First-principles data

formula	space group	case	theory	remark	result	measured
GaP	P42/mnm	N substituting for P, 1 in 16	PET-OMat-S (machine-learned potential)	-	substitution energy 0.82 eV	-
K6O2Se	P-31m	(11-20) surface, 10.3 Å film	HISS+SOC	-	ionization energy 2.96 eV	-
Al₅NiTi	R3m, rhombohedral	Zr-on-Ti substitution (ZrTi), 1 in 4	HSE06 hybrid DFT	-	density of states within about 0.4 eV of the Fermi level 0.386 states/eV per atom	-
Sc3Rh2Al	P4/mmm	-	r2SCAN meta-GGA	-	formation energy -0.89 eV per atom	-
Hf₄STe₉Zr	-	neutral Te vacancy defect (VTe) (site 7 of 9) in a sheet, 30-atom cell	HSE06 hybrid DFT	-	calculated gap between filled and empty levels 0.000 eV	-
wurtzite-derived Mg₂N₃P	-	Se-on-N substitution (SeN) (next to 2 P), 1 in 18	r2SCAN meta-GGA	-	calculated widest gap near the Fermi level 2.582 eV; calculated gap between filled and empty levels 0.622 eV	undoped Mg2N3P (Cmc21): band gap 5.0 eV (powder, diffuse reflectance)
Al₂Ca₂Se₅	P3̄m1, trigonal	neutral Ca vacancy defect (VCa), 36-atom cell	GAM	doubtful	net spin moment of the cell 0.222 μB; largest spin moment on one atom 0.113 μB	-
Pd₂Sc₃Zn₇	C2/m, monoclinic	Cd-on-Pd substitution (CdPd), 1 in 6	r²SCAN+rVV10	-	density of states within about 0.4 eV of the Fermi level 0.658 states/eV per atom	-
HgKTeTl	F4̄3m, cubic	As-on-Te substitution (AsTe), 1 in 8	DFT (PBEsol)	-	net spin moment of the cell 1 μB; largest spin moment on one atom 0.214 μB	-
Au₁₂Ge	Im3̄, cubic	Cu-on-Au substitution (CuAu), 1 in 24	HSE06 hybrid DFT	-	density of states within about 0.4 eV of the Fermi level 0.300 states/eV per atom	-
F₂Mo₃N₁₆Sc₁₅	P1̄, triclinic	close pair	r²SCAN+SOC	-	density of states within about 0.4 eV of the Fermi level 0.278 states/eV per atom	-
Cu₃MgZn₉	P1̄, triclinic	neutral Zn vacancy defect (VZn) (14-fold site), 26-atom cell, from the pure elements	DFT (PBEsol)	-	formation energy 0.58 eV	-
Al₃Ga₃N₄P₂	P4̄m2, tetragonal	C-on-P substitution (CP), 1 in 8	HSE12	-	calculated widest gap near the Fermi level 1.088 eV; calculated gap between filled and empty levels 0.000 eV	-
ordered Ga₀.₆Al₀.₄Sb	C2, monoclinic	(100) surface plane, 4.8 Å film	DFT (PBEsol)	-	electron affinity 4.39 eV	-
eta-N₂Ti₃	R3̄m, rhombohedral	(112̄0) surface plane, 4.5 Å film	r2SCAN meta-GGA	-	work function 3.08 eV	-
vesignieite (BaCu₃H₂O₁₀V₂)	C2/m, monoclinic	S-on-O substitution (S_{O}) (site 1 of 4), 1 in 20	HSE06 hybrid DFT	not the ground state; doubtful	calculated widest gap near the Fermi level 2.225 eV; calculated gap between filled and empty levels 2.225 eV; net spin moment of the cell 2 μB; largest spin moment on one atom 0.735 μB	-
Co₆Si₄Zr	P6̄m2, hexagonal	neutral Si vacancy defect (VSi) (9-fold site), 33-atom cell, from the pure elements	r²SCAN+rVV10	-	formation energy 4.34 eV	-
Ba2TiSe4	I4/mmm	(100) surface, 4.9 Å film	optB88-vdW	-	ionization energy 4.66 eV	-
Sb3AsS6	-	Te substituting for S (site 4 of 6) in a sheet, 1 in 18	TASK	-	electron affinity 3.77 eV	-
SSb	P3̄m1, trigonal	Sn-on-Sb substitution (SnSb) (site 2 of 3), 1 in 24	OFR2	doubtful: it includes the strain energy of another functional's geometry	substitution energy -0.37 eV	-
Sr2MnSi2O7	P-421m	neutral Si vacancy, 48-atom cell	r2SCAN meta-GGA	-	net spin moment of the cell 16 μB; largest spin moment on one atom 3.414 μB	-
Ca₃In₃Zn₈	C2/m, monoclinic	Cd-on-In substitution (CdIn) (8-fold site), 1 in 6	HSE06 hybrid DFT	-	substitution energy 0.09 eV	-
AcAsOZn	P4/nmm, tetragonal	(100) surface plane, 8.3 Å film	HSE06 hybrid DFT	-	electron affinity 2.21 eV	-
RuGeSi	P4/nmm	(001) surface, 10.7 Å film	DFT (PBEsol)	doubtful	density of states within about 0.2 eV of the Fermi level 0.322 states/eV per atom	-